Simulation summary

Compound	Symmetry	System	Method	Remark	Result	experiment
orthorhombic TiNb₃Ru₄	Cmmm	-	SCAN	-	D(E) averaged from about 0.2 eV below to about 0.2 eV above E_F 0.967 states/eV per atom	-
cubic Cr₃Pb	Pm-3n	-	PBEsol	doubtful	average volume per atom 13.9 Å^3/atom	-
magnetite (Fe3O4)	Fd-3m	-0.8% biaxial strain in the (001) plane	PBEsol	-	average volume per atom 10.1 Å^3/atom	unstrained Fe3O4 (Fd-3m): volume = 10.57 Å³/atom (diffraction)
orthorhombic TiVSi₄	Amm2	-	MACE-MPA-0 (machine-learned potential)	-	VRH shear modulus G 89.20 GPa; isotropic Young's modulus in the Voigt–Reuss–Hill (VRH) scheme 216.6 GPa	-